First-principles data

## LiAsSe₂ in C2/m, no. 12, starting from the C2/m structure
PET-MAD-S 1.6 (machine-learned potential) results
remark: without LO-TO splitting
highest optical phonon frequency at Γ: 281 1/cm

## Ca₅Zn₂O₇ in C2/m, no. 12
rigid-ion Morse (force field) results
remark: without LO-TO splitting
highest optical phonon frequency at Γ: 611 1/cm

## RbSnBr3 in Pm-3m, +1% biaxial strain in the (111) plane
DFT (r2SCAN) results
remark: without LO-TO splitting
highest optical phonon frequency at Γ: 47 1/cm

## NbS₂, 2D form, biaxial strain ε∥ = +1%
PET-OMat-S (machine-learned potential) results
remark: without LO-TO splitting
highest optical phonon frequency at Γ: 364 1/cm

## galena (PbS) in Fm3̄m, no. 225
DFT (PBEsol) results
remark: without LO-TO splitting
highest optical phonon frequency at Γ: 62 1/cm
experiment: highest zone-centre phonon 65 cm⁻¹ (at 300 K)

## AsNiO₃ in R3̄c, no. 167
MACE-MPA-0 (machine-learned potential) results
remark: not the ground state; doubtful: it relaxed to a cell whose proportions differ from the given one's by over 8%; without LO-TO splitting
highest optical phonon frequency at Γ: 589 1/cm

## TiCu in P6₃/mmc, no. 194
MACE-MPA-0 (machine-learned potential) results
remark: without LO-TO splitting
highest optical phonon frequency at Γ: 276 1/cm

## WAu in Pm3̄m, no. 221
SevenNet-l3i5 (machine-learned potential) results
remark: without LO-TO splitting
highest optical phonon frequency at Γ: 133 1/cm